Crystal  Space group  Case  experiment  Theory  Volume [Å³ per atom]
cubic BaO3Ti  -  under 3 GPa  BaO3Ti (Pm-3m) at ambient pressure: volume 12.87 Å³/atom (diffraction)  DFT (PBEsol)  12.3
O8RhTa3  P2/m  -  -  MACE-MPA-0 (machine-learned potential)  12.1
CoO  I-4m2  -  CoO (Fm-3m): volume 9.65 Å³/atom (diffraction)  DFT (PBE)  11.4
MgZnO2  R-3m  -  -  SevenNet-0 (machine-learned potential)  9.9
cubic perovskite CsF3Pb  -  -  volume 22.12 Å³/atom (diffraction)  DFT (PBEsol)  22.2
CuMg  Pm-3m  -  -  optB88-vdW  15.5
K2O6TiW  P4/mmm  -  -  DFT (PBEsol)  12.0
MoNbO8Ti2  C2/m  under biaxial strain of -2% in the (010) plane  -  SevenNet-0 (machine-learned potential)  11.4